First-principles data

PBE gives Ru2CoNiSi8 (R-3m) a calculated electronic band gap of 0.00 eV.
WC predicts that Ge1 O2 Zn1 (Pmc21) (remark: doubtful) has an average electron effective mass of 0.74 m₀.
EAM (force field) predicts that Co1 Fe1 (Cmmm) has an atomic volume of 11.4 Å³ per atom. Experimentally, Co1 Fe1 (Pm-3m) has a volume of 11.66 Å³/atom (diffraction).
PBE gives As1 Bi1 Se4 (I41/a) a calculated electronic band gap of 0.00 eV.
rVV10 predicts that boron nitride (P63/mmc) (+2.4% (0001) biaxial strain) has an average electron effective mass of 0.56 m₀.
vdW-DF-C09 predicts that titanium disulphide (P-3m1) has a C13 of 14.27 GPa, a C33 of 60.06 GPa, a C44 of 21.12 GPa and a Poisson's ratio (Voigt–Reuss–Hill average) of 0.203.
HSE06@PBE gives GeSi2O6 (C222) (+0.8% uniaxial strain along [001]) a calculated electronic band gap of 6.33 eV.
GLLB-SC gives Cl1 K1 O3 (Pnma) (shear strain of +4.5% between the [001] and [100] directions) (remark: doubtful) an average electron effective mass of 3.26 m₀.
HSEsol gives 1T-chromium diselenide (uniaxial [11-20] strain of +3%) a calculated electronic band gap of 0.00 eV. Experimentally, CrSe2 (1H (trigonal prismatic) monolayer, P63/mmc) has a band gap of 0.75 eV (monolayer, film, nanostructure, scanning tunneling spectroscopy).
HSE06@PBE predicts that LiCaN (Pnma) (+1% biaxial strain in the (001) plane) has a calculated electronic band gap of 2.52 eV.
PBEsol predicts that ilmenite-type manganese metagermanate (R-3) (uniaxial [0001] strain of -1.2%) has an atomic volume of 10.3 Å³ per atom. Measurements on unstrained MnGeO3 (Pbca) find a volume of 12.20 Å³/atom (diffraction).
revPBE+D3(BJ) predicts that zinc germanium dinitride (P3m1) has a C44 of 47.05 GPa, a Poisson's ratio (Voigt–Reuss–Hill average) of 0.303, a v_L (polycrystal) of 6.202 km s⁻¹, a polycrystalline shear wave velocity of 3.295 km s⁻¹ and a Debye temperature Θ_D from the average sound velocity of 482.0 K.
PBEsol predicts that Mg2Zn3O5 (Imm2) (-3% uniaxial strain along [100]) has a lattice parameter along the a axis of 3.146 Å, a lattice parameter b of 16.10 Å, a unit-cell edge length c of 4.634 Å, a D_calc of 4.595 g/cm3, a mean NN distance of 1.963 Å and a min. O–1NN distance of 1.955 Å.
PBEsol gives Cd5 F5 Li1 O3 (R3m) (+1% (0001) biaxial strain) an average electron effective mass of 0.25 m₀.
PBEsol gives Hf3 N8 Si3 (R3) (uniaxial [1-100] strain of +1%) a unit-cell edge length c of 6.659 Å, a D_calc of 7.535 g/cm3, a mean NN distance of 1.803 Å, a min. Hf–1NN distance of 1.961 Å, a longest Hf–neighbour distance in the first coordination sphere of 2.199 Å and an average Poisson strain of -0.270 %.
PBEsol predicts that Al1 Ga1 N2 (P4/mmm) (-0.8% (001) biaxial strain) has an energy difference ΔE with respect to the unstrained lattice of 1.576 meV per atom and a half-trace of the in-plane stress tensor (compression negative) of -3.524 GPa.
PBE gives Al1 C1 Mn3 (Pm-3m) (at p = 5 GPa) a lattice parameter along the a axis of 3.774 Å, a D_calc of 6.294 g/cm3, a mean NN distance of 2.044 Å, a min. Al–1NN distance of 2.669 Å, a longest Al–neighbour distance in the first coordination sphere of 2.669 Å and a change in cell volume of -2.241 %. When Al1 C1 Mn3 (cubic, fcc metal sublattice with interstitial C, Pm-3m) at ambient pressure is measured, a = 3.87 Å.
PET-MAD-S 1.6 (machine-learned potential) predicts that Ag3 Cu1 In8 (C222) (-1.5% (001) biaxial strain) has an energy difference ΔE with respect to the unstrained lattice of 2.743 meV per atom and a half-trace of the in-plane stress tensor (compression negative) of -1.385 GPa.
SevenNet-l3i5 (machine-learned potential) gives As1 Cu1 Si1 Zr1 (P4/nmm) an atomic volume of 16.4 Å³ per atom.
SevenNet-l3i5 (machine-learned potential) gives Li4 Nb1 O6 Y1 (C2) an atomic volume of 10.6 Å³ per atom.
PBE+D3(BJ) predicts that W2Re2Se7Te (Pm) (+3% uniaxial strain along [100]) has a lattice parameter along the a axis of 5.989 Å, a lattice parameter b of 3.221 Å, a unit-cell edge length c of 12.87 Å, a D_calc of 9.502 g/cm3, a mean NN distance of 2.538 Å and a min. Se–1NN distance of 2.479 Å.
MACE-MPA-0 (machine-learned potential) gives Au1 Ni1 O2 (P63/mmc) (uniaxial [1-100] strain of -3%) an energy difference ΔE with respect to the unstrained lattice of 3.602 meV per atom and a σ (uniaxial, tension positive) of -3.302 GPa.
optB88-vdW predicts that Pb1 S1 Te1 Zn1 (P4/mmm) (at p = 1 GPa) has an atomic volume of 26.5 Å³ per atom.
revPBE+D3(BJ) predicts that CuPt-ordered copper thiogallate has a ΔE_f of -0.58 eV atom⁻¹.